Calculations on PbB2ZrO6 in R-3 with DFT-PBEsol yield a bulk modulus B0 of 112 GPa.

With PET-MAD-S 1.6 (machine-learned potential), we obtain for La2NSF in C2/m, monoclinic an arithmetic mean of the Voigt and Reuss shear moduli of 24.48 GPa, a Young's modulus (Voigt–Reuss–Hill average) of 64.18 GPa, a VRH Poisson's ratio of 0.311, a polycrystalline longitudinal elastic wave velocity vl of 4.108 km s⁻¹, a polycrystalline shear wave velocity of 2.153 km s⁻¹ and a θD from elastic constants of 257.6 K.

With MACE-MPA-0 (machine-learned potential), we obtain for LuLa3O in Pm-3m, cubic a VRH Poisson's ratio of 0.271, a polycrystalline longitudinal elastic wave velocity vl of 3.644 km s⁻¹, a polycrystalline shear wave velocity of 2.043 km s⁻¹ and a θD from elastic constants of 223.8 K.

With DFT-r2SCAN, we obtain for BaIrIn2 in Cmcm, orthorhombic (+0.5% biaxial strain parallel to (001)) an atomic volume of 26.4 Å^3/atom. As measured, unstrained BaIrIn2 (Cmcm) has a volume of 25.71 Å³/atom (diffraction).

Calculations on InN in P4_2/mnm, tetragonal (-1.5% (001) biaxial strain, out-of-plane dimension fixed) with DFT-HSE06 yield a mean distance to the closest neighbouring atom of 2.108 Å, a shortest In–neighbor distance in the first coordination shell of 2.108 Å and a longest In bond length in the first coordination shell of 2.171 Å.

Calculations on CdZrSi2O7 in C2 with DFT-r2SCAN yield an average electron effective mass of 0.56 m₀.

With DFT-PBEsol, we obtain for Na2YAsO4 in P2/m, monoclinic a heat of formation of -2.06 eV per atom.

Calculations on Ba5Sb2OTe in P4/mmm, tetragonal with MACE-MPA-0 (machine-learned potential) yield an atomic volume of 39.4 Å^3/atom.

Calculations on Ir3Fe3Cu2 in Cmmm, orthorhombic (-3.6% biaxial strain parallel to (001)) with PET-OMat-S (machine-learned potential) yield a strain energy per atom of 32.01 meV per atom and a half-trace of the in-plane stress tensor (compression negative) of -11.23 GPa.

With DFT-HSE06, we obtain for Ga3AsSb2 in Cm, monoclinic an electronic DOS in a window of about ±0.2 eV centered on the Fermi energy of 0.317 states/eV per atom.

Calculations on MnFe4Pd2Ni in P4/mmm, tetragonal (+2.4% [100] uniaxial strain, lateral dimensions fixed) with MGGAC yield an electronic DOS in a window of about ±0.2 eV centered on the Fermi energy of 0.666 states/eV per atom, a spin polarization near the Fermi level of -61.55 % and a largest local spin magnetic moment μ_spin of 3.675 Bohr magnetons.

Calculations on EuNiSn3 in I4mm, tetragonal (+0.8% biaxial strain parallel to (001)) with DFT-PBEsol yield an a-axis length of 4.707 Å, a cell length c of 10.54 Å, a density of 8.057 g cm⁻³, a mean distance to the closest neighbouring atom of 2.659 Å, a shortest Sn–neighbor distance in the first coordination shell of 2.435 Å and a longest Sn bond length in the first coordination shell of 2.517 Å.